[r2SCAN meta-GGA] tetragonal ordered AlSb0.5As0.5 in P-4m2, tetragonal: calculated band-gap energy = 1.05 eV
[SevenNet-0 (machine-learned potential)] K4HF3 in P4/mmm: average volume per atom = 20.8 A^3/atom
[DFT (PBE)] tetragonal ordered InSb0.5As0.5 in P-4m2, tetragonal, (001) in-plane biaxial strain of +1%: lattice strain perpendicular to the (001) planes = -1.123 %
[LDA (VWN)] 1T-SnSSe: hole effective mass m_h* harmonically averaged over directions = 0.671 mₑ
[GFN1-xTB (tight binding)] SnGeSi4N8 in Pm, -2.4% uniaxial strain along [100]: m_e* = 1.56 mₑ
[DFT (PBEsol)] TaCr2 in P63/mmc: average volume per atom = 13.5 A^3/atom; vs expt.: volume 14.11 Å³/atom (diffraction)
[HSE06@PBE] rhombohedral bismuth gallium oxide (BiGaO3) in R-3c, rhombohedral, same cell size and shape as InGaO3: calculated minimum vertical band gap = 3.803 eV
[DFT-LDA] rhombohedral tantalum chromium carbide (TaCrC2) in R-3m, rhombohedral: density of states within about 0.2 eV of the Fermi energy = 0.727 states/eV per atom, avg. Fermi velocity v_F = 2.239 10⁵ m/s, spin polarization ratio near the Fermi energy = 43.04 %, max. atomic spin moment m_s = 0.721 μB